DFT results

Crystal; Space group; Functional; Remark; Result; experiment
P-4m2 Ga2AsP(001) [zincblende (100)] on Fm-3m LuN(100), fit 2; -; r2SCAN+rVV10; -; "work of separation 1.31 J/m²; shortest distance across 2.00 Å; interface dipole 1.58 eV"; -
P63/mmc Mg(10-10) on P63/m Ba4Ta2O9(10-10), fit 4; -; r2SCAN+rVV10; this method failed a lab check: work of separation; work of separation 0.568 J/m²; -
Bi2Se3O10(110) covered by Ag(100), fit 2; -; r2SCAN+rVV10; -; "shortest distance across 2.38 Å; interface dipole -0.168 eV"; -
RbF(100) deposited on SrTiO3(100), fit 2; -; r2SCAN+rVV10 with HSE06 band edges; -; "valence offset (film less substrate) -2.34 eV; conduction offset (film less substrate) 2.06 eV"; -
monolayer BN stacked on monolayer HfNCl; -; r2SCAN+rVV10 with HSE06 band edges; this method failed a lab check: barrier for holes; hole barrier from the lower sheet into the upper -0.820 eV; -
NiB4; R-3m; r2SCAN; -; volume 7.3 Å³/atom; -
CoPt(001) covered by In(110); -; r2SCAN+rVV10; -; "work of separation 2.90 J/m²; shortest distance across 2.68 Å; contact potential -1.15 eV"; -
F-43m ZnS(110) on P213 RuSi(110); -; r2SCAN+rVV10; -; "work of separation 1.38 J/m²; shortest distance across 2.18 Å; interface dipole -0.720 eV"; -
PaAs2(001) covered by In(101); -; r2SCAN+rVV10; -; "work of separation 0.972 J/m²; shortest distance across 2.86 Å; contact potential -0.620 eV"; -
I41/a BaMoO4(001) on P-4m2 AlGaAs2(001) [zincblende (100)]; -; r2SCAN+rVV10 with HSE06 band edges; -; "valence offset (film less substrate) -4.35 eV; conduction offset (film less substrate) -0.573 eV"; -
Ba2ZnBi2(011) covered by MgF2(110), fit 2; -; r2SCAN+rVV10; -; "work of separation 0.721 J/m²; shortest distance across 2.59 Å; interface dipole 0.396 eV"; -
B1 PbTe; -; r2SCAN+rVV10; -; formation energy -0.49 eV/atom; formation enthalpy -70.6 kJ/mol (at 298 K)